DFT results

ScNaF₄ (space group P3)
functional: DFT-r2SCAN
average volume per atom: 10.5 Å3/atom
experiment: ScNaF4 (P31): volume 12.50 Å³/atom (293 K, diffraction)

AlAgCu₂Lu₂ (space group Cmcm), NSP calculation
functional: DFT-r2SCAN
calculated energy gap: 0.00 eV

Mg2GeO4 (space group Fd-3m)
functional: DFT-PBE
calculated energy gap: 3.06 eV
experiment: Mg2GeO4 (spinel, Fd-3m): optical gap 5.1 eV (film, spectroscopic ellipsometry)

NbFeNaO₄ (space group Cm)
functional: r2SCAN+U
E_f: -2.33 eV per atom

BeNaAs (space group P6₃/mmc)
functional: HSEsol
calculated energy gap: 1.93 eV

ScNi2Si2 (space group I4/mmm)
functional: DFT-PBE
crystallographic density D_x: 5.18 g/cm³
E_hull (compound itself excluded from the hull): -36 meV/atom
E_coh per atom: 5.34 eV per atom
electronic density of states at the Fermi level N(E_F): 0.71 per eV per atom

VFe₃O₆ (space group P1)
functional: r2SCAN+U
E_f: -1.86 eV per atom

NbK₂I₄F₂ (space group I4/mmm)
functional: r2SCAN+rVV10
average volume per atom: 32.8 Å3/atom

TaKS₃ (space group Pna2₁)
functional: r2SCAN+rVV10
calculated energy gap: 0.31 eV

LiFe6Ge6 (space group P6/mmm), double counting: fixed, kelvin: 600
functional: PBEsol+DMFT at 600 K with a fixed double counting, paramagnetic
paramagnetic DMFT band gap: 0.0 eV
effective mass enhancement from dynamical mean-field theory: 3.1
Sommerfeld coefficient γ per formula unit from DMFT: 222.9 mJ/(mol K²)
maximum single-axis long-lived local moment of the paramagnetic phase from DMFT: 1.3 μB
maximum root-mean-square z component of the instantaneous local moment in DMFT: 2.05 μB

FeMg₂EuH₈ (space group P3̄m1)
functional: DFT-r2SCAN
bulk modulus B_0: 59 GPa

HgSeS2 (space group C2/c)
functional: DFT-r2SCAN
clamped-ion permittivity ε_∞ computed with the r2SCAN functional: 7.53

BaAgSn (space group P63/mmc), no spin
functional: DFT-r2SCAN
calculated energy gap: 0.00 eV

Nb₂CaO₄ (space group Pnnm)
functional: DFT-r2SCAN
magnetic moment: 0.00 μ_B/atom

CdAl2SeS3 (space group P21)
functional: DFT-r2SCAN
E_f: -1.11 eV per atom

PtBaN (space group Cmcm)
functional: r2SCAN+rVV10
E_f: -0.63 eV per atom

FeNaF₄ (space group I4₁md)
functional: r2SCAN+U
crystallographic density D_x: 3.41 g/cm³
E_hull (compound itself excluded from the hull): 37 meV/atom
experiment: FeNaF4 (NaNbO2F2 type, P21/c): density 3.28 g/cm³ (single crystal, measured density)

WNi2Zn (space group Fm-3m)
functional: DFT-r2SCAN
E_f: 0.05 eV per atom

Rb2GeTeO6 (space group P-31c)
functional: r2SCAN+rVV10
magnetic moment: 0.00 μ_B/atom

TiTl₂Br₆ (space group P4/mnc)
functional: r2SCAN+rVV10
ΔE for Br(s) release: 1.36 eV per atom
first-step mass loss due to Br release: 8.5 %

PtPbF₆ (space group R3̄)
functional: DFT-HSE06
calculated direct band gap: 4.56 eV
crystallographic density D_x: 7.80 g/cm³
experiment: PtPbF6 (BaGeF6 type, R-3m): density 7.98 g/cm³ (powder)

RuAgF₈ (space group P1̄)
functional: DFT-PBE
crystallographic density D_x: 3.64 g/cm³
E_hull (compound itself excluded from the hull): 77 meV/atom
E_coh per atom: 3.26 eV per atom

Th2Co12Ni5 (space group R-3m)
functional: DFT-r2SCAN
E_f: -0.07 eV per atom

LiBeBN2 (space group Cccm)
functional: r2SCANh
calculated energy gap: 4.81 eV

FeCuLuBaO₅ (space group P4mm)
functional: r2SCAN+U
highest magnetic moment on any atom: 3.72 μB
saturation magnetization: 0.00 T
energy advantage of parallel spin alignment over the best alternative arrangement: -122 meV per magnetic atom

Ni7O8 (space group Cmmm)
functional: r2SCAN+U
E_f: -1.14 eV per atom

In₃Pd₄Tb (space group Im3̄m)
functional: DFT-PBE
E_f: -0.60 eV per atom

ReNaO₄ (space group I4₁/amd)
functional: DFT-r2SCAN
average volume per atom: 15.4 Å3/atom

Cr₃O₈ (space group Pnnm)
functional: DFT-r2SCAN
highest magnetic moment on any atom: 1.56 μB
saturation magnetization: 0.00 T

AgSrLiC₄ (space group P1)
functional: DFT-r2SCAN
magnetic moment: 0.00 μ_B/atom

Sr2CoO2Cl2 (space group I4/mmm), element: Co
functional: r2SCAN+U+V
average U value from linear response theory with r²SCAN: 7.00 eV
average metal–ligand intersite Hubbard V from linear response (r2SCAN): 0.84 eV

Fe₈Ba₃Ge₂As₆ (space group Amm2), transition: Néel
functional: r2SCAN linear response, mean field
Néel temperature in the mean-field approximation (linear response): 1647 K